Calculated properties

Formula  Space group  Case  Theory  Remark  Result  measured
B2 ZnTi  Pm-3m  -  PBEsol  -  average volume per atom 15 Å³ per atom  -
cubic perovskite HgCsF3  -  -  LDA  -  average volume per atom 18 Å³ per atom  volume 19.09 Å³/atom (diffraction)
ScInN2  Cm  -3.6% uniaxial strain along [100]  HSE06  -  calculated smallest valence-to-conduction band gap at the same k-point 2.182 eV  -
Co7Fe  P4/mmm  -  LDA  -  total magnetic moment per atom 1.6 μ_B/atom  -
ordered Sn0.25Ge0.25Si0.5O2  Cmmm  -  optB88-vdW  -  effective mass of electrons 0.28 m_0  -
ordered Mg0.25Cd0.5Zn0.25O  P3m1  -  HSE06@PBE  -  calculated E_g 1.5 eV  -
Cd3ZnSeTe3  R3m  -  PET-OMat-S (machine-learned potential)  -  elastic stiffness c44 13.22 GPa; Poisson's ratio (Hill) 0.326; polycrystalline longitudinal sound velocity 3.270 km/s; isotropic aggregate V_S 1.660 km/s; elastic-constant Debye temperature T_D 172.8 K  -
AgCoFe2  Pmmm  -  PBEsol  -  calculated density 9.214 g/cm^3; nearest-neighbor distance averaged over all atoms 2.435 Å; a-axis length 2.675 Å; length of lattice vector b 3.451 Å; unit-cell edge length c 5.438 Å; average Ag-site bond length (12 nearest neighbors) 2.691 Å  -
ordered AlTe0.5Se0.5  -  atomically thin sheet  PBE+D3(BJ)  -  average two-dimensional elastic modulus E_2D 63.11 N/m  -
ordered ZnSe0.8Te0.2  I-4m2  -  Stillinger-Weber (force field)  -  average volume per atom 24 Å³ per atom  -
Bi2LuO4Cl  P4/mmm  -1% (001) biaxial strain  PET-OMat-S+D3(BJ) (machine-learned potential)  -  total energy per atom referenced to zero strain 2.599 meV atom⁻¹; average in-plane stress (tensile positive) -2.617 GPa  -
SnKCsF6  P3m1  -  PBEsol  -  softest optical mode frequency at q = 0 (negative if unstable) 23.83 cm-1  -
rutile magnesium difluoride  P42/mnm  lattice fixed to that of CoF2  r2SCAN  -  bulk modulus B 79 GPa  unstrained MgF2 (P42/mnm): bulk modulus 101.9 GPa (adiabatic)
Sr2H2ClBr  P4mm  -0.8% uniaxial deformation along [100]  HSE06@PBE  -  calculated smallest valence-to-conduction band gap at the same k-point 5.062 eV  -
zinc germanium dinitride  P3m1  lattice fixed to that of ZnSnN2  PET-OMat-S (machine-learned potential)  -  arithmetic mean of the Voigt and Reuss shear moduli 58.83 GPa; Hill Young's modulus E_H 133.1 GPa; elastic stiffness c11 146.2 GPa; elastic stiffness c12 32.39 GPa; elastic stiffness c13 13.73 GPa; elastic stiffness c33 131.3 GPa  -
Nb3CS2  P-3m1  -  LAK  -  density of states within about 0.4 eV of the Fermi energy 0.640 states/eV per atom  -
HfW2Mo3N6  P-3m1  at 8 GPa  PBE  -  density of states within about 0.4 eV of the Fermi energy 0.385 states/eV per atom  -
PbFCl-type BaFCl  -  pressurized to 3 GPa  r2SCAN  -  effective mass of electrons 0.53 m_0  -
ordered Ge0.375Si0.625  P3m1  -  HSE06  -  calculated E_g 1.0 eV  -
wurtzite zinc telluride  -  +2.4% (0001) biaxial strain  PBE  -  total energy per atom referenced to zero strain 9.211 meV atom⁻¹; average in-plane stress (tensile positive) 2.070 GPa  -
ordered Hf0.75Zr0.25O2  P-4m2  -  revPBE  doubtful: it includes the strain energy of another functional's geometry  heat of formation -3.2 eV atom⁻¹  -
NiMnHg2F10  P21/c  -  PBE+U  -  a-axis length 7.666 Å; length of lattice vector b 6.709 Å; unit-cell edge length c 8.952 Å; lattice parameter β (conventional cell) 119.1 deg  -
Li2SeO3  Cc  -  WC  doubtful  directionally averaged hole effective mass (harmonic mean) 2.709 m_0  -
ordered AlAs0.5P0.5  P-4m2  lattice fixed to that of Ga2AsP  PBE  -  nearest-neighbor distance averaged over all atoms 2.421 Å; average Al-site bond length (4 nearest neighbors) 2.436 Å  -
LuYLa2O6  Pm  -  PBE  doubtful  directionally averaged hole effective mass (harmonic mean) 2.411 m_0  -
PdPtCo2  P4mm  -3.6% (110) biaxial strain  PBE  -  average volume per atom 13 Å³ per atom  -
ordered Mg0.375Cd0.625Te  Amm2  Amm2 site ordering, fraction of unlike pairs = 38%  HSE06@PBE  -  calculated smallest valence-to-conduction band gap at the same k-point 1.833 eV  -
ordered WSe1.5S0.5  -  atomically thin sheet  r2SCAN  -  calculated E_g 1.7 eV  -
Li6S2HI  C2  +3% biaxial strain in the (001) plane  PBEsol  -  effective mass of electrons 0.46 m_0  -
In4N3Cl3  Cm  -1% (001) biaxial strain  HSE06@PBE  doubtful: the step to a band edge, which was taken from another method's bands, may not hold here  calculated smallest valence-to-conduction band gap at the same k-point 0.669 eV  -
Al2BiScO6  R3  -  PBEsol  -  directionally averaged hole effective mass (harmonic mean) 1.727 m_0  -
CdSnSe2  P4/mmm  +2.4% uniaxial deformation along [001]  PBEsol  doubtful  average electron speed at the Fermi level 6.628 10⁵ m/s  -